Cu₁₂Ti₅O₁₆ (I23, no. 197) was studied in an independent-particle absorption spectrum (r²SCAN, shifted to HSE06's gap), where its computed absorption onset offset E_onset − Eg equals 0.22 eV, its 589 nm birefringence equals 0.000 and its refractive index at a wavelength of 589 nm equals 1.95.

MgFeP₂O₇ (P-1, no. 2) was studied in HSE06, on the structure from r²SCAN+U, of the electrons alone, at long wavelengths, where its double refraction equals 0.033 and its optical index n equals 1.667.

Rb₃Au₂Br (I4/mmm, no. 139) was studied in r2SCAN, where its volume per atom equals 42.3 Å^3/atom.

Li₃Be₃As₂P (P4/nmm, no. 129) (temperature: 300) was studied in r2SCAN, where its c-axis phonon thermal conductivity κph at T = 300 K (Boltzmann transport equation, r²SCAN meta-GGA) equals 2.13 W/m·K.

TiVO₄ (Cmmm, no. 65) was studied in r2SCAN (remark: the magnetic order is undecided), where its maximum magnetic moment on an individual atom equals 0.82 Bohr magnetons, its magnetization equals 0.19 T, its magnitude of the spin polarisation P at the Fermi energy equals 100 % and its energy of the lowest non-ferromagnetic order relative to the ferromagnetic state equals -0.1 meV per magnetic atom.

Within Boltzmann equation in PET-MAD, on a structure that the potential relaxed and DFT didn't, Cs₂SnTe₃ (P-1, no. 2) (temperature: 300) is found to have a mean lattice thermal conductivity κL at 300 K (BTE, machine learning potential) of 0.27 W/m·K, a BTE-calculated κ_latt in the direction of easiest heat flow at 300 K (ML interatomic potential) of 0.34 W/m·K, a lowest directional lattice thermal conductivity at 300 K from the Boltzmann transport equation with a machine-learning interatomic potential of 0.15 W/m·K, a lattice thermal conductivity anisotropy ratio κ_max/κ_min at 300 K (BTE, machine-learned potential) of 2.24, an orientation-averaged phonon thermal conductivity at 300 K excluding phonon-isotope scattering (BTE with MLIP force constants) of 0.27 W/m·K and a mean relative phonon linewidth at 300 K (BTE, machine-learning potential) of 7.19 %.

Zr6N5 (C2/m) was studied in anisotropic Eliashberg theory in r²SCAN, where its Tc within anisotropic Migdal-Eliashberg theory at the r2SCAN level equals 6.7 K.

Within PBEsol, VWTc₂ (Fm-3m, no. 225) is found to have a volume per atom of 14.2 Å^3/atom.

LiB₂C₂ (P-3m1, no. 164) was studied in r2SCAN, where its ρ equals 2.06 g/cm^3, its E_hull (compound itself excluded from the hull) equals 262 meV per atom, its cohesive energy equals 5.87 eV per atom and its total DOS at the Fermi energy equals 0.24 per eV per atom.

Experimentally, Ta2N (hexagonal) has a resistivity of 263 μΩ cm. Within the Boltzmann equation for a metal (on r²SCAN's electron-phonon coupling, with PBEsol's spin-orbit correction), hexagonal Ta₂N (P-31m, no. 162) is found to have an electron MFP at 300 K (r²SCAN, incl. SOC correction if any) of 5.4 nm, a phonon-limited electrical resistivity at 300 K of 32.83 μΩ cm, a r2SCAN square-wire resistivity ρ (w = 8 nm, T = 300 K, any SOC correction included) of 29.3 μΩ cm, an electron Drude lifetime τD at T = 300 K from r2SCAN, with spin–orbit correction if any of 9.9 fs, a r2SCAN electrical resistivity anisotropy ratio (max/min, including any SOC correction) of 2.26 and a r2SCAN electron-phonon resistivity at 300 K in the lowest-resistivity direction, including any SOC correction of 20.62 μΩ cm.

Ca₂AsS (R-3m, no. 166) was studied in r2SCAN, where its net transport spin polarization along the majority-spin direction equals 0.00 %, its smallest principal value of the plasma frequency tensor equals 0.22 eV, its maximum plasma frequency over all directions equals 3.90 eV, its product of bulk resistivity and electron mean free path equals 23.1 10⁻¹⁶ Ω m², its minimum ρλ over the transport axes equals 15.5 10⁻¹⁶ Ω m² and its RMS Fermi velocity vF,rms equals 4.26 10⁵ m/s.

MnFe₃Ge₆ (P-4c2, no. 116) was studied in r2SCAN, where its formation energy equals 0.11 eV per atom.

In experiments on NaVO3 (Pnma), the volume is 13.85 Å³/atom (diffraction). NaVO₃ (Cc, no. 9) was studied in r2SCAN, where its volume per atom equals 10.9 Å^3/atom.

The (12-32) surface of Pd2H3 (R-3c) was studied in r2SCAN (remark: perhaps lowered by a distortion), where its E_surf equals 0.41 J m-2.

Within PBEsol, La₂Nb₁₂W₃O₃₇ (C2/m, no. 12) is found to have a ρ of 5.78 g/cm^3, an E_hull (compound itself excluded from the hull) of 50 meV per atom and a total DOS at the Fermi energy of 0.35 per eV per atom.

zinc-blende GeSi (F-43m) was studied in r2SCAN, where its volume per atom equals 21.3 Å^3/atom.